Calculations on Sr4Zr3O10 (space group I4/mmm) with SevenNet-l3i5+D3(BJ) (machine-learned potential) yield a softest optical mode frequency at q = 0 (negative if unstable) of -66.85 1/cm.
Calculations on Pu (plutonium) (space group Fddd) (+1.2% biaxial strain in the (010) plane) with PBEsol yield a softest optical mode frequency at q = 0 (negative if unstable) of 141.2 1/cm.
Calculations on C2H10N2OTe3W (space group P21/c) with rVV10 yield an E_form of -0.29 eV atom⁻¹.
With r2SCAN+D3(BJ), we obtain for C7H7NO2S4 (space group P21/c) (at 2 GPa) (remark: doubtful) a hole effective mass mh* harmonically averaged over directions of 4.679 mₑ.
Calculations on PdAu6Sn (space group I4/mmm) with vdW-DF-C09 yield a V/N of 17.6 Å3/atom.
In experiments on unstrained Ca2SnO4 (Pbam), the band gap is 5.05 eV. With PBEsol, we obtain for Ca2SnO4 (calcium orthostannate) (space group Pbam) (+1.5% biaxial strain in the (010) plane) a theoretical direct gap Eg,dir of 2.719 eV.
Calculations on BeHg3STe3 (space group Pmm2) with PBEsol yield a reflectivity at 589 nm of 38.75 %, a real refractive index (589 nm) of 3.542, an optical extinction coefficient at a wavelength of 589 nm of 1.582, a real refractive index (193 nm) of 1.337 and an optical extinction coefficient at a wavelength of 193 nm of 2.194.
Calculations on Li6TaBiO8 (space group Fmm2) with HSE06 yield a theoretical E_gap of 3.88 eV.
With r²SCAN, we obtain for NaCrF6 (space group Fm-3m) a theoretical E_gap of 0.00 eV.
Calculations on ordered In0.75Ga0.125Al0.125N (space group P3m1) with GFN1-xTB (tight binding) yield a softest optical mode frequency at q = 0 (negative if unstable) of 60.93 1/cm.
Calculations on AgBiS (space group P1) with optB88-vdW yield an E_form of -0.13 eV atom⁻¹.
Calculations on NaAg3HfS4 (space group P-42m) with r²SCAN yield a relative energy E_rel (reference: P-43m ordering) of 139.5 meV atom⁻¹.
Calculations on MnNiAl2 (space group P4/mmm) with HSE06 yield a theoretical E_gap of 0.00 eV.
With vdW-DF2, we obtain for Zn3InGaSe6 (space group R3) an electron effective mass of 0.12 mₑ.
With r²SCAN, we obtain for PtPdAgGa (space group P4mm) an E_form of -0.45 eV atom⁻¹.
Experiment gives Mn2Ga2S5 (P-3m1) a band gap of 1.58 eV (powder, diffuse reflectance). With rev-vdW-DF2, we obtain for Mn2Ga2S5 (space group P-3m1) (no spin) a theoretical E_gap of 0.00 eV.
With r2SCAN0, we obtain for Fr2HfF6 (space group P-3m1) a theoretical direct gap Eg,dir of 10.13 eV.
Calculations on RuCu2Al4 (space group Cmmm) with MACE-MPA-0 (machine-learned potential) yield a compression modulus of 141 GPa.
Calculations on rocksalt yttrium monotelluride with AM05 yield an average DOS within approximately ±0.2 eV of the Fermi level of 0.600 states/eV per atom and a mean magnitude of the group velocity on the Fermi surface of 7.616 10⁵ m/s.
Calculations on alpha-oxygen (O) (-1% uniaxial strain along [010]) with LDA (remark: doubtful: a reported test of magnetic order or of stability may not show what is said of it) yield a net magnetization of 1.00 μB per atom.
With PBEsol, we obtain for V6SnPb (space group Pm-3) an E_form of 0.04 eV atom⁻¹.
With MACE-MPA-0 (machine-learned potential), we obtain for FeIr7 (space group Fm-3m) (remark: not the ground state) a softest optical mode frequency at q = 0 (negative if unstable) of 88.56 1/cm.
Calculations on EuAuTeF (space group P4/nmm) with vdW-DF2 (remark: doubtful: it relaxed to a cell whose proportions differ from the given one's by over 8%) yield a V/N of 24.5 Å3/atom.
Calculations on TaNiGa (space group F-43m) with HSE06 yield a theoretical direct gap Eg,dir of 0.483 eV.